Task: estimate the GGA-PBEsol result for ordered In0.5Ga0.5Sb (No. 8).
Answer: length of lattice vector a 6.323 Å, lattice parameter b 5.722 Å, lattice constant c 6.258 Å, density ρ 7.161 g/cc, mean nearest-neighbour distance 2.845 Å and lattice parameter β (conventional cell) 118.7 °

Task: estimate the rev-vdW-DF2 result for a Br substitutional on Te (6-fold site) in GeBi2Te4 (No. 166) (1-in-16 replacement).
Answer: length of lattice vector a 4.385 Å, lattice constant c 41.11 Å, mean dopant–neighbour distance over the 6 closest atoms 3.198 Å and relative change in volume per atom 0.322 %

Q: What does GGA-PBEsol give for HfZrGe2O8 (I-4)?
A: The length of lattice vector a is 4.855 Å and the lattice constant c is 10.48 Å.

Task: estimate the GGA-PBEsol result for Pt2Si (P-62m).
Answer: length of lattice vector a 6.491 Å, lattice constant c 3.544 Å, density ρ 16.11 g/cc, mean nearest-neighbour distance 2.420 Å and average distance between Pt and its 4 nearest neighbours 2.542 Å
Measurements on it find a = 6.436, c = 3.569 Å (β, Fe2P type) and a density of 16.271 g/cm³ (β, Fe2P type, X-ray density).

Task: estimate the r²SCAN result for SnPb5S4Se2 (No. 10).
Answer: length of lattice vector a 6.029 Å, lattice parameter b 6.028 Å and lattice constant c 9.498 Å

Q: What does GGA-PBEsol give for CoPt2Ni (Pmmm)?
A: The length of lattice vector a is 2.666 Å, the lattice parameter b is 3.620 Å, the lattice constant c is 5.336 Å, the density ρ is 16.38 g/cc, the mean nearest-neighbour distance is 2.613 Å and the shortest interatomic distance is 2.612 Å.

Task: estimate the GGA-PBE result for CaMg2Sb2 (P-3m1).
Answer: length of lattice vector a 4.689 Å, lattice constant c 7.583 Å, density ρ 3.821 g/cc, mean nearest-neighbour distance 2.951 Å and shortest interatomic distance 2.869 Å
As measured, it has a = 4.649, c = 7.561 Å (polycrystal, powder X-ray diffraction) and a density of 3.95 g/cm³ (Al2CaSi2 type, direct density measurement).

Task: estimate the GGA-PBEsol result for HfZrN2 (P4/mmm).
Answer: length of lattice vector a 3.197 Å, lattice constant c 4.526 Å, density ρ 10.69 g/cc, mean nearest-neighbour distance 2.260 Å and shortest interatomic distance 2.260 Å